With GGA-PBEsol, we obtain for CuGaSe₄Sn (I4̄, No. 82) (+1% biaxial strain parallel to (001)) an atomic volume of 25 Å³/atom.

Experiment gives unstrained BCo2 (tetragonal I4/mcm) an ordered moment of 0.76 μB (for Co, magnetization). Calculations on BCo₂ (I4/mcm, No. 140) (under uniaxial strain of +0.5% in the [110] direction) with GGA-PBEsol yield an electronic density of states near the Fermi level (within about 0.2 eV) of 1.058 states/eV per atom, a spin polarization near E_F of -49.35 %, a maximum spin magnetic moment on a single atom of 0.958 μB, a total energy per atom referenced to zero strain of 0.215 meV/atom and a tension-positive uniaxial stress of 1.495 GPa.

Calculations on Ca₃CuN₂O (P4/mmm, No. 123) (under uniaxial strain of +1% in the [001] direction) with r²SCAN yield a lattice constant a of 3.484 Å, a cell length c of 8.616 Å, a density ρ of 3.617 g/cm^3, a mean nearest-neighbour (NN) spacing of 2.134 Å, a shortest Ca–neighbor distance in the first coordination shell of 2.356 Å and a maximum first-shell Ca–neighbour separation r_max of 2.506 Å.

Calculations on CoCrO₆Sc₂ (R3̄, No. 148) with HSE yield a maximum spin magnetic moment on a single atom of 2.436 μB.

With r²SCAN, we obtain for In5Sn2 (C2/m) an atomic volume of 27 Å³/atom.

Calculations on ZrMoSi2C4 (P3m1) (P3m1 order with 30% unlike pairs) with AM05 (remark: doubtful: the average over energy may be far from the value at the Fermi level itself, and can even change the other way) yield an electronic density of states near the Fermi level (within about 0.4 eV) of 0.364 states/eV per atom.

With ωB97X, we obtain for AlB₂N₂P (P3m1, No. 156) (pressure: 4 GPa) a calculated E_g (direct) of 6.734 eV.

Calculations on ordered SrSi₀.₅Ge₀.₅H₆ (R3̄m, No. 166) (+2.4% biaxial strain parallel to (0001)) with SOGGA yield a CBM effective mass of 0.30 m_0.

Calculations on Co5Ir (P4/mmm) (-1.5% biaxial strain in the (001) plane, other dimensions held) with PBEsol+DMFT yield a calculated E_gap of 0.0 eV.

With r²SCAN, we obtain for BaV3O8 (C2/m) (+1% biaxial strain in the (001) plane) an atomic volume of 15 Å³/atom.

Calculations on Ta3Nb3W4Mo4 (Cmmm) with GGA-PBEsol yield an atomic volume of 16 Å³/atom.

As measured, SrTaNO2 (tetragonal perovskite, I4/mcm) has a band gap of 2.1 eV (powder, diffuse reflectance). Calculations on SrTaNO2 (Ima2) with evGW0@r²SCAN yield a calculated E_g (direct) of 1.890 eV.

With SCAN+rVV10, we obtain for Ag₃AsS₄ (Pmn2₁, No. 31) (pressure: 1 GPa) a calculated E_g (direct) of 0.820 eV.

As measured, B (amorphous) has a smallest direct gap of 1.38 eV (film, from spectral dependence of imaginary permittivity, optical constants). With TPSS, we obtain for α-rhombohedral B (+1.6% strain along [112̄0], no Poisson relaxation) a calculated E_g (direct) of 2.033 eV.

With GGA-PBEsol, we obtain for Hf₃N₇V₄ (C2/m, No. 12) an atomic volume of 10 Å³/atom.

Calculations on Bi₂PbS₄ (R3̄m, No. 166) with HSE yield a calculated E_g (direct) of 1.360 eV and a hole effective mass (harmonic mean over directions) of 0.619 m_0.

Calculations on Au₂NiSn (P4/mmm, No. 123) with HSE12s yield an atomic volume of 17 Å³/atom.

Calculations on CuNdSn₃ (I4mm, No. 107) with WC (remark: not the ground state) yield a maximum spin magnetic moment on a single atom of 3.486 μB.

Calculations on HgSe₂TeZn₂ (Cm, No. 8) with GGA-PBEsol yield a density ρ of 6.537 g/cm^3, a mean nearest-neighbour (NN) spacing of 2.504 Å, a lattice constant a of 13.85 Å, a lattice constant b of 4.194 Å, a cell length c of 5.959 Å and a lattice angle β of the conventional cell of 115.1 deg.

Calculations on AlGeTaO6 (P42nm) with HSE yield a calculated E_gap of 3.7 eV.

With GGA-PBEsol, we obtain for HfMgRh₄Zn₂ (I4mm, No. 107) a formation energy from the elements of -0.7 eV per atom.

Calculations on Ca2In (Cmcm) (at 1.5 GPa) with PBEsol+D3(BJ) (remark: doubtful) yield an electronic density of states near the Fermi level (within about 0.2 eV) of 0.738 states/eV per atom.

Calculations on Ge₂S₃Sn (P3̄m1, No. 164) with GGA-PBEsol yield an atomic volume of 20 Å³/atom.

Calculations on ordered Ga₀.₅Al₀.₅P₀.₂₅As₀.₇₅ (P3m1, No. 156) (under uniaxial strain of +1% in the [0001] direction) with HSE yield an atomic volume of 22 Å³/atom.